DFT results

| Compound | Space group | System | Method | Remark | Result | observed |
|---|---|---|---|---|---|---|
| Al2LiNi | Fm-3m, No. 225 | - | DFT (PBEsol) | - | lowest optical phonon frequency at Γ (imaginary shown as negative) 220.2 cm-1 | - |
| Al3InO6 | R3, No. 146 | +1.5% equibiaxial strain in (10-10) | DFT (PBEsol) | - | electron band mass 0.34 m_0 | - |
| ReS3SeW | P3m1, No. 156 | - | PBE+D3(BJ) | - | theoretical density 8.422 g/cm3; mean nearest-neighbour distance 2.420 Å; unit-cell edge length a 3.211 Å; lattice parameter c 12.04 Å; mean bond length between the W site and its 6 nearest neighbours 2.472 Å | - |
| LaGdO2Te | P3m1 | - | DFT (LDA) | - | largest atomic spin magnetic moment 6.860 μ_B | - |
| AlAuCoRu | Pmmm, No. 47 | under 9 GPa | DFT (PBEsol) | - | volume 13.0 Å3/atom | - |
| AlAsGaSb | R3m, No. 160 | - | PBE+D3(BJ) | without LO-TO splitting | highest optical phonon frequency at Γ 327 cm-1 | - |
| cubic perovskite rubidium manganese fluoride | - | under biaxial strain of +2% in the (001) plane, other dimensions fixed | CHGNet 0.3.0 (machine-learned potential) | - | strain energy per atom 5.273 meV atom⁻¹; average of the two in-plane principal stresses (tension taken as positive) 2.318 GPa | - |
| tetragonal cesium superoxide | - | -3.6% equibiaxial strain in (001) | DFT (PBEsol) | - | volume 20.8 Å3/atom | unstrained CsO2 (I4/mmm): volume = 24.55 Å³/atom (diffraction) |
| Al3GaO6 | R32, No. 155 | R32 chemical order, 38% hetero-pairs | DFT (LDA) | doubtful: it includes the strain energy of another functional's geometry | total-energy difference E − E(ordered R3) 0.719 meV atom⁻¹ | - |
| MgO3Zn2 | P3m1, No. 156 | -2% uniaxial deformation along [1-100] | DFT (PBEsol) | - | unit-cell edge length a 3.215 Å; lattice parameter c 15.59 Å; theoretical density 4.765 g/cm3; mean nearest-neighbour distance 1.968 Å; minimum first-shell coordination distance d_min of Mg 1.956 Å; longest Mg bond length in the first coordination shell 1.983 Å | - |
| LaLuAl2O6 | I-42m | - | DFT (r2SCAN) | - | electron band mass 0.71 m_0 | - |
| rocksalt scandium monoselenide | Fm-3m, No. 225 | +1.6% uniaxial deformation along [111] | MACE-MPA-0 (machine-learned potential) | - | lowest optical phonon frequency at Γ (imaginary shown as negative) 190.2 cm-1 | - |
| Ga4In4SSe6Te | Amm2, No. 38 | - | DFT (PBE) | - | unit-cell edge length a 6.427 Å; b-axis lattice constant 11.59 Å; lattice parameter c 11.61 Å; theoretical density 5.268 g/cm3; mean nearest-neighbour distance 2.634 Å | - |
| molybdenum ditelluride | - | atomically thin sheet, in-plane strain: -1%, biaxial | DFT (PBEsol) | without LO-TO splitting | highest optical phonon frequency at Γ 297 cm-1 | - |
| PtW2 | Fm-3m, No. 225 | constrained to the W2Ni lattice | DFT (r2SCAN) | - | mean nearest-neighbour distance 2.486 Å; mean bond length between the Pt site and its 8 nearest neighbours 2.486 Å | - |
| AlAs3In2 | I-4m2, No. 119 | -3% uniaxial deformation along [110] | rev-vdW-DF2 | - | strain energy per atom 3.726 meV atom⁻¹; axial stress under uniaxial loading (tensile positive) -1.423 GPa | - |
| TlI | - | sheet | r²SCAN+rVV10 | without LO-TO splitting | highest optical phonon frequency at Γ 89 cm-1 | - |
| AsGa2In3P4 | R3m, No. 160 | - | DFT (PBE) | - | electron band mass 0.04 m_0 | - |
| matlockite-type ClFSr | P4/nmm, No. 129 | +3% uniaxial deformation along [100] | DFT (PBEsol) | doubtful | directional harmonic mean hole mass ⟨1/mh*⟩⁻¹ 1.435 m_0 | - |
| MgZnO2 | P4/mmm | +2% uniaxial strain along [100], other dimensions held | DFT (LDA) | - | electron band mass 0.25 m_0 | - |
| copper cobalt tin sulfide | Fmm2, No. 42 | ε = +3% along [001], all other strain components zero | DFT (PBE) | - | largest atomic spin magnetic moment 2.116 μ_B; strain energy per atom 4.929 meV atom⁻¹; axial stress under uniaxial loading (tensile positive) 2.552 GPa | - |
| FeMnPt2 | Pmmm, No. 47 | - | MACE-MPA-0 (machine-learned potential) | - | volume 14.4 Å3/atom | - |
| Al4Sb3As | Amm2 | -0.8% biaxial strain in the (001) plane | GLLB-SC | - | calculated Eg 1.16 eV | - |
| C6Co12Eu | R-3m, No. 166 | - | PBE+U | - | largest atomic spin magnetic moment 6.700 μ_B | - |
| GeO2Sn | Cm, No. 8 | - | optB88-vdW+U | - | calculated lowest direct band-gap energy E_dir 1.812 eV | - |
| B8EuNi2Tb | I4/mmm, No. 139 | - | PBE+U | - | unit-cell edge length a 7.618 Å; lattice parameter c 8.586 Å | - |
| C3Si2Ta | Cm, No. 8 | - | DFT (PBEsol) | - | formation energy from the elements 0.52 eV/atom | - |
| CGeSn2 | P-4m2, No. 115 | - | MACE-MPA-0 (machine-learned potential) | - | volume 22.3 Å3/atom | - |
| AlGaIn2O6 | P-6m2, No. 187 | shear strain of +1.5% between the [0001] and [11-20] directions | PW91 | - | electron band mass 0.21 m_0 | - |
| Hf2VY | Pmm2, No. 25 | - | DFT (PBE) | - | unit-cell edge length a 3.324 Å; b-axis lattice constant 4.906 Å; lattice parameter c 5.498 Å; theoretical density 9.202 g/cm3; mean nearest-neighbour distance 3.030 Å | - |
| Li2MnO8Ta3 | R3m, No. 160 | +2% uniaxial deformation along [0001] | DFT (PBEsol) | - | volume 11.4 Å3/atom | - |
| N2NbZr | P4/mmm, No. 123 | -4.5% equibiaxial strain in (001) | DFT (PBE) | - | calculated Eg 0.00 eV | - |